| formula | symmetry | system | functional | remark | result | lab value |
|---|---|---|---|---|---|---|
| Zr3N4 | I41/amd, no. 141 | neutral zirconium monovacancy (VZr) (4-fold site), 28-atom cell | PBE | doubtful: the moment doesn't fit the electron count, so bands are partly filled on this k-mesh | computed largest E_g near the Fermi energy 0.484 eV; computed occupied-unoccupied gap 0.000 eV | undoped Zr3N4 (cubic Th3P4 type, I-43d): band gap 1.6 eV (direct; spectroscopy combined with theory, soft X-ray spectroscopy) |
| akimotoite (MgSiO3) | R-3 | (0001) surface, 9.1 Å film | PBE | - | computed minimum direct band gap 4.192 eV | bulk MgSiO3 (enstatite, Pbca): band gap 8.8 eV (300 K, normal-incidence specular reflectance) |
| ordered BiSbSe0.5Te2.5 | - | neutral tellurium on the bismuth site (TeBi) (next to 1 Se and 5 Te) in a sheet, 20-atom cell | r²SCAN | - | electron work function 4.8 eV | - |
| δ-AuSn | P63/mmc | (10-10) surface, 7.6 Å film | r2SCAN+D3(BJ)-ATM | doubtful | DOS within ~0.2 eV of E_F 0.572 states/eV per atom | - |
| B20 CoSi | P213 | Fe substituting for Co, 1 in 16 | PBE | - | energy of substitution 0.3 eV | - |
| Sn5ZnO6 | Pm, no. 6 | two-dimensional crystal, 2 layers | PBE+D3(BJ) | - | computed minimum direct band gap 1.675 eV | - |
| V2MoO8 | - | two-dimensional crystal | HSE06 | doubtful | CBM depth below vacuum 6.9 eV | - |
| ordered In0.75Ga0.25P0.75As0.25 | Cm, no. 8 | zinc incorporated on the indium sublattice (ZnIn) (site 2 of 3), 1 in 12 | r²SCAN | - | lattice parameter a 15.22 Å; b 4.096 Å; c-axis lattice parameter 7.101 Å; mean distance between the dopant and its 4 nearest neighbours 2.407 Å; change in average atomic volume -1.669 % | - |
| PdNi2 | I4/mmm, no. 139 | (101)-oriented surface, 5.2 Å film | PBE | - | electron work function 4.7 eV | - |
| ordered W0.5Mo0.5O3 | Imma, no. 74 | - | HSE06@PBE | - | computed electronic band gap 1.8 eV | - |
| gamma-TiCu | P4/nmm | - | PBE | - | average volume per atom 14 Å³ per atom | volume 14.22 Å³/atom (diffraction) |
| CuTe | - | P substituting for Te in a sheet, 12.5% P | PBE | - | DOS within ~0.4 eV of E_F 0.412 states/eV per atom | - |